DFT results

| formula | space group | system | theory | remark | result | experiment |
|---|---|---|---|---|---|---|
| ScTeCl | - | two-dimensional crystal, uniaxial strain of -2% parallel to the shortest primitive vector | DFT (r2SCAN) | - | hole conductivity effective mass (directional harmonic mean) 1.651 m_0; strain energy 0.936 meV/atom; uniaxial stress (tension positive) -0.290 N/m | - |
| arsenic(III) selenide (As2Se3) | - | two-dimensional crystal | DFT-LDA | - | CBM depth below vacuum 4.56 eV | - |
| CdNi3O4 | C2/m, monoclinic | - | DFT (PBEsol) | - | volume per atom 9.8 Å³/atom | - |
| NbWO4 | I-4m2, tetragonal | - | DFT (PBE) | - | D(E) averaged from about 0.2 eV below to about 0.2 eV above EF 0.248 states/eV per atom | - |
| Hf3GeO8 | P-43m, cubic | - | DFT (r2SCAN) | doubtful: two programs disagree under PBEsol | low-frequency dielectric constant 19.7 | - |
| cubic barium titanium oxide | - | - | rigid-ion Morse (force field) | - | lowest optical phonon frequency at Γ (imaginary shown as negative) 191.7 cm⁻¹ | - |
| PbCdSeTe | R3m, rhombohedral | uniaxial strain ∥ [0001]: +1.6%, transverse dimensions constant | DFT-LDA | - | lowest optical phonon frequency at Γ (imaginary shown as negative) 51.20 cm⁻¹ | - |
| ZrPtSe4 | P2/c, monoclinic | (100)-plane biaxial strain: -1% | PET-MAD-S 1.6+D3(BJ) (machine-learned potential) | - | volume per atom 23.3 Å³/atom | - |
| sulvanite copper niobium sulfide | P-43m, cubic | - | LDA (VWN) | - | calculated smallest direct gap 2.086 eV | - |
| TiSi2O6 | C2, monoclinic | (100)-plane biaxial strain: +2% | DFT (r2SCAN) | - | calculated smallest direct gap 4.830 eV | - |
| HfZrTiN3 | C2/m, monoclinic | - | MACE-MPA-0 (machine-learned potential) | - | polycrystalline transverse sound velocity 3.854 km/s; θD^el 570.8 K | - |
| willemite-II trisilicon tetranitride | I-43d, cubic | ε_[001] = +0.8%, uniaxial | PET-MAD-S 1.6+D3(BJ) (machine-learned potential) | - | strain energy 0.437 meV/atom; uniaxial stress (+ tensile, − compressive) 1.900 GPa | - |
| BaCaSn2O6 | P4/mmm, tetragonal | - | DFT (PBE) | without LO-TO splitting | top zone-centre optical mode 758 cm⁻¹ | - |
| rutile tin(IV) oxide | - | - | DFT (PBE) | - | C33 340.6 GPa; C44 81.47 GPa; VRH Poisson's ratio 0.283 | C33 = 449 GPa (single crystal, ultrasonic pulse superposition), C44 = 103.1 GPa (single crystal, 300 K), Poisson's ratio = 0.29 (298 K) |
| Mo3TlTe3 | P63/m, hexagonal | ε_[11-20] = -0.75%, uniaxial | DFT (PBEsol) | - | calculated E_gap 0.00 eV | - |
| perovskite barium zirconium trisulfide | Pnma, orthorhombic | - | DFT (PBEsol) | - | volume per atom 23.5 Å³/atom | - |